First-principles data

1. HgS₃TeZn₃ [Cm, #8], +1.5% uniaxial strain along [001]: MACE-MPA-0 (machine-learned potential) V/N 24.1 A^3/atom
2. NiSi₂Zr [Pmn2₁, #31]: PBEsol V/N 14.0 A^3/atom
3. O₆RbScTi₂ [I-42m, #121]: r²SCAN V/N 11.4 A^3/atom
4. C₂TiV [P4/mmm, #123]: PBEsol V/N 9.3 A^3/atom
5. cubic perovskite O₃SrTi: optB88-vdW V/N 12.2 A^3/atom [experimental value: volume 11.91 Å³/atom (diffraction)]
6. In2GaAlP4 [P-4m2], +1% biaxial strain in the (001) plane: r²SCAN V/N 23.1 A^3/atom
7. fcc Ir [Fm-3m]: r2SCAN+rVV10 V/N 14.2 A^3/atom [experimental value: volume 14.15 Å³/atom (diffraction)]
8. Br₄PbSn [P2/m, #10]: rev-vdW-DF2 V/N 34.9 A^3/atom
9. BaCaO₆Sn₂ [P4/mmm, #123]: PBE V/N 14.1 A^3/atom
10. Pt: GFN1-xTB (tight binding) V/N 17.3 A^3/atom [experimental value: volume 15.08 Å³/atom (diffraction)]
11. Mg4CuO5 [R-3m]: MACE-MPA-0 (machine-learned potential) V/N 9.7 A^3/atom
12. GaSi [P6₃mc, #186]: r²SCAN V/N 21.2 A^3/atom
13. BiHf₂KO₆ [Amm2, #38], +3% biaxial strain in the (001) plane: PET-OMAD-S (machine-learned potential) V/N 14.4 A^3/atom
14. antiperovskite Fe₃NPd: PBEsol V/N 11.0 A^3/atom
15. Li3FeP2O8 [P21/m]: PBE+U V/N 10.2 A^3/atom
16. SeZn [P6₂22, #180]: PBE+D3 V/N 21.1 A^3/atom [experimental value: SeZn (F-43m): volume 22.55 Å³/atom (diffraction)]
17. C₂Cr₃Fe₃Ni₂ [P-4m2, #115]: PET-OMat-S (machine-learned potential) V/N 10.6 A^3/atom
18. Ag₂CuSn [Pmm2, #25], at 10 GPa: PET-MAD-S 1.6 (machine-learned potential) V/N 15.8 A^3/atom
19. ordered Ge₀.₅Si₀.₅O₂ [P6₃, #173], at 12 GPa: PBE V/N 14.1 A^3/atom
20. N₃NbTiW [Pm, #6]: r²SCAN V/N 10.2 A^3/atom
21. HfSi₃Zr [Cc, #9], -2.4% biaxial strain in the (001) plane: PET-OMat-S (machine-learned potential) V/N 16.2 A^3/atom
22. O₉TeW₂ [Cmmm, #65]: PBE V/N 14.0 A^3/atom
23. KAs4O6Cl [P6/mmm]: SevenNet-l3i5 (machine-learned potential) V/N 18.7 A^3/atom [experimental value: volume 17.68 Å³/atom (diffraction)]
24. 2H-Se₂W: optB88-vdW V/N 21.5 A^3/atom [experimental value: volume 20.15 Å³/atom (diffraction)]